CdHgSTe [P3m1], (11-20) surface, 8.7 Å film by DFT (PBE) -> EA 4.34 eV
BiSbO2Br2, 2D sheet by LDA (VWN) -> calculated band gap 1.73 eV
Ni2GeSi [P21], (100) surface, 13.6 Å film by r2SCAN meta-GGA -> electron work function 4.67 eV
Janus SnSSe [P3m1], 2D sheet, 2-layer slab by PBE+D3 (remark: doubtful) -> ionisation energy 6.30 eV
trigonal Pt2SSe2Te [P3m1], point defect As_{S}, on 1 of 4 sublattice sites by rev-vdW-DF2 -> near-Fermi-level density of states (DOS, window half-width ≈ 0.4 eV) 0.284 states/eV per atom
monoclinic In2Al5ScN8 [P2/m] by DFT (PBEsol) -> average volume per atom 9.7 Å^3/atom
tetragonal Al3Ag2Ni [P4/mmm], neutral point defect H_{i}, 24-atom supercell by DFT (PBE) -> displacement d_max of the most displaced host atom 0.134 Å
rhombohedral BaCP2 [R-3m], (10-10) surface, thickness t = 7.5 Å by DFT (PBEsol) -> ionisation energy 4.46 eV
hexagonal Nb3CN2 [P-6m2], (11-20) surface, thickness t = 9.0 Å by DFT (PBE) -> electron work function 4.03 eV
W3NbSe2Te6 [Pm], sheet, 1 layer by DFT-LDA -> near-Fermi-level density of states (DOS, window half-width ≈ 0.2 eV) 0.256 states/eV per atom
tetragonal Al2RuNbTi [I4mm], (110) surface, thickness t = 4.3 Å by r2SCAN meta-GGA -> electron work function 4.21 eV
hexagonal GaInSe2 [P6_3mc], 2D sheet, 2-layer slab by optB88-vdW -> conduction-band effective mass 0.14 m₀
hcp platinum [P6_3/mmc], (10-10) surface, thickness t = 7.2 Å by DFT (PBE) -> surface energy 1.24 J m⁻²; vs experimental value: Pt (phase not stated): mean surface energy = 2.28 J/m² (at melting point)
WMoSi4 [C2/m], (100) surface, 15.7 Å film by optB88-vdW (remark: doubtful: it includes the strain energy of another functional's geometry) -> surface energy 2.43 J m⁻²
hexagonal bismuth tellurochloride [P6_3mc] by HSE06@PBE -> calculated band gap 1.74 eV; vs experimental value: band gap = 0.77 eV (an absorption edge that doping may raise slightly, at 5 K, by infrared transmission, on thin flakes)
wurtzite CdS [P63mc], (10-10) surface, 10.9 Å film by r2SCAN meta-GGA -> calculated smallest valence-to-conduction band gap at the same k-point 1.823 eV; vs experimental value: bulk CdS (wurtzite, P63mc): band gap = 2.42 eV (at Γ)